When PdPtSi2 (Pmn21) is calculated with DFT-r2SCAN, the incompressibility is 177 GPa.
We ran DFT-r2SCAN on KTh2(PO4)3 (R-3c) and found that its incompressibility is 75 GPa.
When Sr2NiSi2 (P21/m) is calculated with DFT-r2SCAN, the incompressibility is 47 GPa.
We ran DFT-r2SCAN on ErNiGe3 (Cmmm) and found that its incompressibility is 110 GPa.
When Bi2CdO4 (C2/m) is calculated with r2SCAN+D4, the incompressibility is 60 GPa.
When KTP-type KSnO(AsO4) is calculated with DFT-r2SCAN, the incompressibility is 71 GPa.
We ran r2SCAN+D4 on Sb2Te3 (P-3c1) and found that its incompressibility is 24 GPa. Experimentally, Sb2Te3 (alpha, rhombohedral, R-3m) has a bulk modulus of 36.1 GPa (powder, equation of state from earlier experiments).
We ran DFT-r2SCAN on Sc2GaAlTe6 (Pmn21) and found that its incompressibility is 24 GPa.
We ran DFT-r2SCAN on CaBeGe (P4/nmm) and found that its incompressibility is 61 GPa.
We ran r2SCAN+rVV10 on CsLiMg2Te3 (P2221) and found that its incompressibility is 24 GPa.
We ran DFT-r2SCAN on BiCu3S3 (P212121) and found that its incompressibility is 43 GPa.
When Ti3W2N6 (R-3m) is calculated with DFT-r2SCAN, the incompressibility is 121 GPa.
We ran DFT-r2SCAN on Sr4SnO6 (R-3c) and found that its incompressibility is 98 GPa.
We ran DFT-PBEsol on NbMo2O3 (P4/mmm) and found that its incompressibility is 290 GPa.
When PdTeO4 (Cmmm) is calculated with DFT-r2SCAN, the incompressibility is 191 GPa.
We ran DFT-r2SCAN on SrO (P63/mmc) and found that its incompressibility is 75 GPa. Experiment gives SrO (Fm-3m) a bulk modulus of 89.28 GPa (298 K, isothermal).